First-principles data

Formula; Space group; System; Functional; Result; experiment
WC-type niobium nitride; -; at a pressure of 5 GPa; PET-OMAD-S (machine-learned potential); "second-order elastic constant C44 195.7 GPa; Poisson's ratio (Voigt–Reuss–Hill average) 0.245; longitudinal sound speed in the polycrystalline material 8.275 km s⁻¹; shear sound speed (polycrystalline) 4.811 km s⁻¹; Θ_D (elastic) 726.0 K"; NbN (hexagonal epsilon-NbN, P63/mmc) at ambient pressure: Poisson's ratio = 0.272 (ceramic, 300 K, ultrasonic interferometry), longitudinal speed of sound = 8.77 km/s (ceramic, 300 K, ultrasonic interferometry), transverse speed of sound = 4.91 km/s (ceramic, 300 K, ultrasonic interferometry), Debye temperature = 738 K (ceramic, 300 K, from elastic constants, ultrasonic interferometry)
trigonal ordered InP0.75As0.25; #156; -; GFN1-xTB (tight binding); "second-order elastic constant C44 17.04 GPa; Poisson's ratio (Voigt–Reuss–Hill average) 0.344; calculated Vickers hardness (empirical relation) 3.343 GPa; longitudinal sound speed in the polycrystalline material 4.395 km s⁻¹; shear sound speed (polycrystalline) 2.142 km s⁻¹; Θ_D (elastic) 238.9 K"; -
hexagonal Al3RuSi2Y3; #189; -; SevenNet-0 (machine-learned potential); "second-order elastic constant C44 34.61 GPa; Poisson's ratio (Voigt–Reuss–Hill average) 0.372; longitudinal sound speed in the polycrystalline material 5.115 km s⁻¹; shear sound speed (polycrystalline) 2.308 km s⁻¹; Θ_D (elastic) 287.9 K"; -
trigonal Al2As4BGa; #156; -; DFT-LDA; "second-order elastic constant C44 36.82 GPa; Poisson's ratio (Voigt–Reuss–Hill average) 0.271; calculated Vickers hardness (empirical relation) 6.843 GPa; longitudinal sound speed in the polycrystalline material 5.674 km s⁻¹; shear sound speed (polycrystalline) 3.178 km s⁻¹; Θ_D (elastic) 387.4 K"; -
tetragonal Hg5Se7Zn2; #119; -; Stillinger-Weber (force field); "second-order elastic constant C44 22.77 GPa; Poisson's ratio (Voigt–Reuss–Hill average) 0.335; longitudinal sound speed in the polycrystalline material 3.306 km s⁻¹; shear sound speed (polycrystalline) 1.646 km s⁻¹; Θ_D (elastic) 184.4 K"; -
hexagonal B8Ti3Y; #191; -; PET-OMAD-S (machine-learned potential); "second-order elastic constant C44 210.8 GPa; highest phonon frequency at q = 0 for the cell used in the calculation 905.5 cm^-1; E_mix (ref. YB2 and TiB2, both P6/mmm) 71.09 meV/atom; Poisson's ratio (Voigt–Reuss–Hill average) 0.152; longitudinal sound speed in the polycrystalline material 10.33 km s⁻¹; shear sound speed (polycrystalline) 6.619 km s⁻¹"; -
rhombohedral MgO4Sc2; #160; -; MACE-MPA-0 (machine-learned potential); "second-order elastic constant C44 60.52 GPa; Poisson's ratio (Voigt–Reuss–Hill average) 0.323; longitudinal sound speed in the polycrystalline material 7.743 km s⁻¹; shear sound speed (polycrystalline) 3.959 km s⁻¹; Θ_D (elastic) 569.7 K"; -
LaRu2BGe2; P4/mmm; -; PET-OMAD-S (machine-learned potential); "second-order elastic constant C44 42.58 GPa; Poisson's ratio (Voigt–Reuss–Hill average) 0.289; longitudinal sound speed in the polycrystalline material 5.288 km s⁻¹; shear sound speed (polycrystalline) 2.883 km s⁻¹; Θ_D (elastic) 379.4 K"; -
tetragonal NiSiZn; #131; -; SevenNet-0 (machine-learned potential); "second-order elastic constant C44 26.35 GPa; Poisson's ratio (Voigt–Reuss–Hill average) 0.400; longitudinal sound speed in the polycrystalline material 5.119 km s⁻¹; shear sound speed (polycrystalline) 2.091 km s⁻¹; Θ_D (elastic) 290.8 K"; -
tetragonal BErPtRh2; #123; -; PET-OMat-S (machine-learned potential); "second-order elastic constant C44 49.81 GPa; Poisson's ratio (Voigt–Reuss–Hill average) 0.327; longitudinal sound speed in the polycrystalline material 4.720 km s⁻¹; shear sound speed (polycrystalline) 2.394 km s⁻¹; Θ_D (elastic) 324.0 K"; -
tetragonal Ga2GdIr2; #139; -; MACE-MPA-0 (machine-learned potential); "second-order elastic constant C44 45.39 GPa; Poisson's ratio (Voigt–Reuss–Hill average) 0.327; longitudinal sound speed in the polycrystalline material 3.972 km s⁻¹; shear sound speed (polycrystalline) 2.013 km s⁻¹; Θ_D (elastic) 255.2 K"; -
Ba3PdO4; I4/mmm; -; PET-MAD-S 1.6 (machine-learned potential); "second-order elastic constant C44 5.39 GPa; Poisson's ratio (Voigt–Reuss–Hill average) 0.363"; -
Cs5AgCl4; I4/mmm; -; PET-MAD-S 1.6 (machine-learned potential); "second-order elastic constant C44 3.64 GPa; Poisson's ratio (Voigt–Reuss–Hill average) 0.291; longitudinal sound speed in the polycrystalline material 2.489 km s⁻¹; shear sound speed (polycrystalline) 1.352 km s⁻¹; Θ_D (elastic) 127.0 K"; -
tetragonal Ga2GeMgN4; #121; -; PET-OMAD-S (machine-learned potential); "second-order elastic constant C44 130.7 GPa; Poisson's ratio (Voigt–Reuss–Hill average) 0.278; longitudinal sound speed in the polycrystalline material 7.326 km s⁻¹; shear sound speed (polycrystalline) 4.061 km s⁻¹; Θ_D (elastic) 595.5 K"; -
VOsPt2; P4/mmm; -; PET-OMat-S (machine-learned potential); "second-order elastic constant C44 181.7 GPa; Poisson's ratio (Voigt–Reuss–Hill average) 0.267; longitudinal sound speed in the polycrystalline material 5.114 km s⁻¹; shear sound speed (polycrystalline) 2.883 km s⁻¹; Θ_D (elastic) 391.1 K"; -
rhombohedral Pb4SSeTe2; #160; -; MACE-MPA-0 (machine-learned potential); "second-order elastic constant C44 30.42 GPa; Poisson's ratio (Voigt–Reuss–Hill average) 0.281; longitudinal sound speed in the polycrystalline material 2.995 km s⁻¹; shear sound speed (polycrystalline) 1.652 km s⁻¹; Θ_D (elastic) 172.7 K"; -